First-principles data

With PET-OMAD-S (machine-learned potential), we obtain for ordered ZnSnSb0.5P1.5 (C2, #5) a ΔEf of -0.12 eV per atom.
With r2SCAN+rVV10, we obtain for rhenium nitride tetrachloride (I4, #79) (at 2 GPa) (remark: without LO-TO splitting) an ω_max(Γ) of 1036 cm⁻¹.
Calculations on Cd2HgZnTe4 (Pmm2) with r2SCAN meta-GGA yield a volume per atom of 33.5 Å³ per atom.
With r2SCAN meta-GGA, we obtain for cesium iodide (CsI2) (C2/m, #12) (-2% biaxial strain in the (100) plane) a static relative permittivity of 11.2.
With PET-MAD-S 1.6 (machine-learned potential), we obtain for rubidium potassium zinc oxide (RbKZnO2) (I4mm, #107) a min. optical phonon freq. at Γ (imag. as negative) of 63.35 cm⁻¹.
Calculations on Rb2CdF2I2 (I4/mmm) with WC (remark: doubtful) yield a hole conductivity effective mass (directional harmonic mean) of 1.624 m0.
With DFT (PBEsol), we obtain for barium strontium indium oxide (Ba2SrInO) (P4/mmm, #123) a resistivity–mean free path product in the basal plane of 23.79 10⁻¹⁶ Ω m², a c-axis resistivity–mean free path product of 17.96 10⁻¹⁶ Ω m², a VRH Poisson's ratio of 0.256, a longitudinal wave velocity of the polycrystalline aggregate of 3.529 km s⁻¹, a speed of sound (shear waves, polycrystal) of 2.021 km s⁻¹ and an elastic Debye temperature θD of 214.4 K.
With RS-DDH, we obtain for zinc-blende AlAs (F-43m) (-1.5% uniaxial strain along [110]) a calculated bandgap energy of 2.00 eV. When unstrained AlAs (F-43m) is measured, the band gap is 2.16 eV (approximate).
Calculations on ordered Cs0.5Rb0.5Te0.5Se0.5 (P3m1, #156) with DFT (PBEsol) yield a volume per atom of 43.8 Å³ per atom.
Calculations on calcium scandium gallium oxide (Ca4Sc4Ga2O13) (I-42m, #121) with r2SCAN meta-GGA yield a static relative permittivity of 6.8.
With rVV10, we obtain for SOBr2 (P2_1/m, #11) a calculated bandgap energy of 1.95 eV.
Calculations on barium copper oxide (BaCu2O3) (Cmmm, #65) with DFT-LDA yield a near-Fermi-level density of states (DOS, window half-width ≈ 0.4 eV) of 0.301 states/eV per atom.
Calculations on CsSbO2 (C2/c, #15) with r2SCAN meta-GGA yield a calculated density of 4.944 g/cm3, a mean nearest-neighbour (NN) spacing of 2.232 Å, a cell parameter a of 8.117 Å, a b-axis length of 10.01 Å, a c-axis length of 5.573 Å and a cell angle beta (conventional cell) of 121.7 deg. Measurements on it find a = 8.102, b = 9.772, c = 5.576 Å (single crystal, 293 K, single-crystal X-ray diffraction, on the paper's own axes).
With HSE06 hybrid DFT, we obtain for CdMg3ZnSTe4 (Cm) a calculated bandgap energy of 2.30 eV.
With DFT (PBEsol), we obtain for HfAuCu4 (F-43m) (+1% biaxial strain in the (001) plane) a near-Fermi-level density of states (DOS, window half-width ≈ 0.2 eV) of 0.527 states/eV per atom, an energy relative to the unstrained structure of 2.341 meV/atom and an average in-plane stress (tensile positive) of 2.721 GPa.
Calculations on C49-titanium disilicide (-2% biaxial strain in the (100) plane) with SevenNet-0 (machine-learned potential) (remark: without LO-TO splitting) yield an ω_max(Γ) of 355 cm⁻¹.
With r2SCAN+rVV10, we obtain for W2NbS4Te2 (Cm, #8) a ΔEf of -0.78 eV per atom.
Calculations on normal spinel Mg2SnO4 (Fd-3m) with HSE06 hybrid DFT yield a calculated Eg^dir of 3.749 eV.
Calculations on the Nb-Rh-Hg compound NbRh2Hg (I4/mmm, #139) (-1% biaxial strain in the (001) plane) with BEEF-vdW yield a near-Fermi-level density of states (DOS, window half-width ≈ 0.2 eV) of 0.471 states/eV per atom, a mean carrier speed at the Fermi energy of 5.244 10⁵ m/s, an energy relative to the unstrained structure of 2.168 meV/atom and an average in-plane stress (tensile positive) of -1.905 GPa.
Calculations on the Ba-Pd-Li compound BaPdLi2 (R-3m, #166) (on the lattice of BaPdAg2) with HSE06 hybrid DFT yield a calculated bandgap energy of 0.00 eV.
Calculations on HfPtPdZn (I-4m2) with PET-OMat-S (machine-learned potential) (remark: without LO-TO splitting) yield an ω_max(Γ) of 172 cm⁻¹.
Calculations on AgCu3Si2Se6 (P1, #1) with DFT (PBEsol) yield a ΔEf of -0.25 eV per atom.
With r2SCAN meta-GGA, we obtain for SrHOI (P63mc) (-3% biaxial strain in the (0001) plane) a static relative permittivity of 6.7.
Calculations on magnesium metaphosphate (P-31m, #162) (on the lattice of MgAs2O6) with HSE06 hybrid DFT yield a calculated Eg^dir of 5.813 eV.
With Tersoff (force field), we obtain for 3C-silicon carbide (F-43m, #216) an energy per atom referenced to the P63mc structure of 0.00 meV/atom.
With revTPSS, we obtain for NiSiP2 (P-4m2) a calculated bandgap energy of 0.00 eV.
With DFT-LDA, we obtain for ordered Cs0.5Rb1.5Se (P-4m2, #115) a calculated Eg^dir of 1.535 eV.
With HSE12s, we obtain for 1T-vanadium ditelluride (P-3m1, #164) (-3% biaxial strain in the (0001) plane) a largest local spin magnetic moment μ_spin of 1.961 Bohr magnetons.
With PET-OMat-S (machine-learned potential), we obtain for In4Al2PSb5 (P3m1) (-3% biaxial strain in the (0001) plane) a min. optical phonon freq. at Γ (imag. as negative) of 22.06 cm⁻¹.
Calculations on YTeF (R-3m, #166) with DFT (PBEsol) yield a volume per atom of 23.6 Å³ per atom.
With r2SCAN meta-GGA, we obtain for Ba4Se2BrCl3 (Cm) (on the lattice of Sr4Se2BrCl3) (remark: without LO-TO splitting) an ω_max(Γ) of 217 cm⁻¹.
Calculations on Ba2AuAs (Fm-3m) with DFT (PBEsol) yield a min. optical phonon freq. at Γ (imag. as negative) of 55.66 cm⁻¹, a lattice thermal conductivity (κxx + κyy + κzz)/3 at 300 K of 0.832 W/(m K) and a κl,avg (300 K, no isotope scattering) of 0.833 W/(m K).